According to r2SCAN+rVV10, MnCl2 (C2/m) (in the MnBr2 lattice) has a theoretical Eg of 3.35 eV.

According to HSEsol, Ti3Lu4O12 (R-3) (external pressure of 8 GPa) has a theoretical Eg of 4.20 eV.

According to HSE06, SnZrSr2O6 (P4/mmm) has a theoretical Eg of 3.96 eV.

According to PW91, an isolated sheet of PtSe2 (+2.4% in-plane uniaxial strain perpendicular to the shortest lattice vector, other dimensions fixed) has a theoretical Eg of 1.30 eV.

According to r²SCAN, VZrN2 (P-6m2) has a theoretical Eg of 0.00 eV.

At the GLLB-SC level, ilmenite NbNaO3 (uniaxial strain ε = +1% along [11-20]) shows a theoretical Eg of 6.59 eV. As measured, unstrained NbNaO3 (Pbcm) has a band gap of 3.26 eV.

At the GW (G₀W₀@PBE) level, ordered InP0.5As0.5 (P-4m2) (-1% biaxial strain parallel to (100)) shows a theoretical Eg of 0.76 eV.

According to HSE06@PBE, wurtzite LiCl has a theoretical Eg of 7.18 eV. Measurements on LiCl (phase not stated) find a band gap of 9.4 eV (minimum gap).

According to HSE06, InCuAsCl (R3m) has a theoretical Eg of 1.15 eV.

According to PBE, polar orthorhombic HfO2 (Pca2_1) (-3.6% biaxial strain parallel to (001)) has a theoretical Eg of 4.42 eV. When HfO2 (phase not stated) is measured, the band gap is 5.6 eV (approximate, gate dielectric).

At the PBEsol level, Sn2Sb2Te5 (P-1) (ordered P-1 structure with 39% unlike-atom pairs) shows a theoretical Eg of 0.00 eV.

According to PBE, ordered Hf0.4Zr0.6O2 (R-3m) (uniaxial strain ε = -3% along [0001]) has a theoretical Eg of 3.44 eV.

According to rev-vdW-DF2, CdGe2ZnSe4 (P4mm) (external pressure of 3 GPa) has a theoretical Eg of 0.00 eV.

At the PBEsol level, Ca6SnGeO2 (P4/mmm) (P4/mmm order with 33% unlike pairs) shows a theoretical Eg of 0.00 eV.

At the r2SCANh level, Pb3Hf2TiO9 (P4/mmm) (at 4 GPa) shows a theoretical Eg of 2.79 eV.

According to GFN1-xTB (tight binding), alpha-Si3N4 (P31c) (-3.6% biaxial strain in the (0001) plane, other dimensions held) has a theoretical Eg of 5.36 eV. As measured, unstrained Si3N4 (P31c) has an optical gap of 5.6 eV (powder, diffuse reflectance edge).

At the GLLB-SC level, PbSi3C4 (P3m1) (uniaxial strain ε = +1.5% along [11-20]) shows a theoretical Eg of 0.74 eV.

According to PBE, an isolated sheet of SnTiZrS6 (in the ZrTiSnSe6 lattice) has a theoretical Eg of 0.97 eV.

At the HSE06 level, GaCuSSe (Cc) shows a theoretical Eg of 1.67 eV. Experimentally, GaCuSSe (I-42d) has an optical gap of 1.92 eV (temperature not clearly stated, probably 77 K, absorption).

At the HSE06 level, an isolated sheet of WSSe (in-plane strain: +1%, biaxial) shows a theoretical Eg of 2.16 eV.

According to PBEsol, VNbTaN3 (P-6) (-1.5% biaxial strain parallel to (0001)) has a theoretical Eg of 0.00 eV.

According to PBEsol, FeReAs (P-62m) (external pressure of 7.5 GPa) has a theoretical Eg of 0.00 eV.

According to PBE+U, tetragonal VLaO4 (I4_1/amd) (+2% biaxial strain parallel to (100), zero out-of-plane strain) has a theoretical Eg of 3.12 eV. In the lab, unstrained VLaO4 (monoclinic monazite, P21/c) shows a band gap of 3.4 eV (powder, 300 K, diffuse reflectance).

According to HSE06, zincblende Si0.5Ge0.5 (F-43m) has a theoretical Eg of 1.15 eV. Experiment gives Si0.5Ge0.5 (alloy, amorphous) an optical gap of 1.45 eV (film, hydrogenated a-Si,Ge:H, about 50 at.% Ge, glow discharge, Tauc plot).